First-principles data

r²SCAN+D3(BJ) predicts that 6H-SiC (remark: doubtful: the k-points may have missed a band edge, or a crossing of bands) has a conduction-band effective mass of 0.59 mₑ. Experimentally, it has an electron mass of 0.69 m_e (6H).
r²SCAN predicts that cubic Rb2AgSbCl6 (-2.4% biaxial strain parallel to (111)) has a calculated E_g of 1.50 eV.
GGA-PBE gives Ni4Zn2Ga7 (space group C2/m) a highest spin magnetic moment among all atomic sites of 0.000 μ_B.
LDA gives a 2D sheet of NbTeSe an electronic DOS in a window of about ±0.2 eV centered on the Fermi energy of 0.983 states/eV per atom.
GGA-PBE predicts that zinc-blende SnTe (remark: doubtful: it includes the strain energy of another functional's geometry) has a relative energy vs. the Cmcm polymorph of 234.0 meV atom⁻¹.
rSCAN gives a 2D sheet of ordered Sb2Se1.5Te1.5 (in-plane strain: -3%, biaxial) an ionization energy of 4.94 eV.
GGA-PBE gives Hf2S3O (space group P21) (-2.4% biaxial strain parallel to (001)) a conduction-band effective mass of 0.86 mₑ.
GGA-PBE predicts that beta-quartz GeO2 (remark: doubtful: it includes the strain energy of another functional's geometry) has a formation energy per atom of -1.54 eV atom⁻¹. Experiment gives GeO2 (phase not stated) a formation enthalpy of -580 kJ/mol (298 K).
GGA-PBEsol gives Cs2FCl (space group R-3m) (remark: without LO-TO splitting) a highest phonon wavenumber at q = 0 (without LO–TO splitting) of 173 cm^-1.
PBE+D3(BJ) predicts that AlBN2 (space group P-3m1) has a mean atomic volume of 12.2 Å³/atom.
GGA-PBE gives a 2D sheet of In2Te3 an electronic DOS in a window of about ±0.2 eV centered on the Fermi energy of 0.379 states/eV per atom.
GGA-PBEsol gives a 2D sheet of MoTiSe4 (at the lattice parameters of HfTiSe4) a calculated E_g of 0.00 eV.
r²SCAN predicts that Ni9Al2Ge (space group P4/mmm) has a magnetic moment of 0.18 μ_B/atom.
PW91 predicts that cubic AlP (+0.75% shear deformation between [110] and [001]) (remark: doubtful) has a conduction-band effective mass of 0.33 mₑ.
GGA-PBEsol predicts that CdCu3O4 (space group Pm) (at 5 GPa) has a mean atomic volume of 11.4 Å³/atom.
GGA-PBEsol gives BeCo (space group Pm-3m) a magnetic moment of 0.18 μ_B/atom.
PW91 predicts that ZrNbMn (space group Imma) ([001] axis strained by +1.6%, remaining dimensions unchanged) has a calculated E_g of 0.00 eV.
r²SCAN predicts that TaNbMo4P6 (space group Cm) has a calculated E_g of 0.00 eV.
HSE06@PBE predicts that olivine-type LiCdPO4 (-2.25% strain applied along the [100] axis) has a calculated E_g of 5.18 eV.
LDA gives C (space group R-3m) (+1% biaxial strain in the (0001) plane) a mean atomic volume of 9.1 Å³/atom. Experiment gives unstrained C (Fd-3m) a volume of 5.67 Å³/atom (293 K, diffraction).
GGA-PBEsol predicts that ZrSiC2 (space group R3m) (+1.6% uniaxial strain along [0001], other dimensions held) has a wavenumber of the lowest-lying optical phonon at the Brillouin zone centre (negative if imaginary) of 130.4 cm^-1.
r²SCAN gives IrNiCu (space group Fmm2) a calculated E_g of 0.00 eV.
vdW-DF-C09 predicts that cubic NaTaO3 (space group Pm-3m) (+3% shear deformation between [110] and [001]) has a calculated minimum direct band gap of 2.882 eV. As measured, unstrained NaTaO3 (perovskite, Pnma) has a band gap of 4.0 eV (approximate).
GGA-PBEsol predicts that Ni has an electronic DOS in a window of about ±0.2 eV centered on the Fermi energy of 1.630 states/eV per atom, an average band velocity magnitude at E_F of 2.920 10⁵ m/s, a degree of spin polarisation around E_F of -79.28 %, a G_Hill of 111.0 GPa, a Young's modulus (Voigt–Reuss–Hill average) of 286.4 GPa and an elastic constant C11 of 318.5 GPa. Experimentally, it has a shear modulus of 77 GPa (approximate), a Young's modulus of 207 GPa and a C11 of 246.5 GPa (fcc).
PET-OMat-S (machine-learned potential) gives ordered In0.5Ga0.5Sb (space group P3m1) a mean atomic volume of 33.4 Å³/atom.
HSEsol predicts that zinc-blende GaN (space group F-43m) has a calculated minimum direct band gap of 2.700 eV. Experimentally, it has a band gap of 3.3 eV (zincblende, 0 K).
GGA-PBE gives ZrHg3 (space group Pm-3m) a mean atomic volume of 22.0 Å³/atom. When it is measured, the volume is 20.79 Å³/atom (diffraction).
HSE06@PBE predicts that CdCl2 (space group R-3m) (+3% shear deformation between [0001] and [1-100]) has a calculated minimum direct band gap of 4.910 eV. Experimentally, unstrained CdCl2 (R-3m) has a band gap of 6.4 eV (single crystal, near-normal-incidence reflectance).
LDA gives 2H-WS2 (space group P63/mmc) a directional harmonic mean hole mass ⟨1/m_h*⟩⁻¹ of 0.638 mₑ. Measurements on WS2 (single layer, P63/mmc) find a hole mass of 0.39 m_e (monolayer, film, 300 K, parabolic fit of ARPES bands).
GGA-PBE gives Mn3PtNi8 (space group C2/m) a calculated E_g of 0.00 eV.
GGA-PBE gives MgZn4S4Se (space group R3m) (+1.5% strain applied along the [0001] axis) a directional harmonic mean hole mass ⟨1/m_h*⟩⁻¹ of 0.590 mₑ, a strain energy E_s of 1.498 meV atom⁻¹ and a uniaxial tensile stress (negative in compression) of 1.566 GPa.
LDA gives a sheet of Mo2S3Se (-1% biaxial strain in its plane) (remark: doubtful) an ionization energy of 5.75 eV.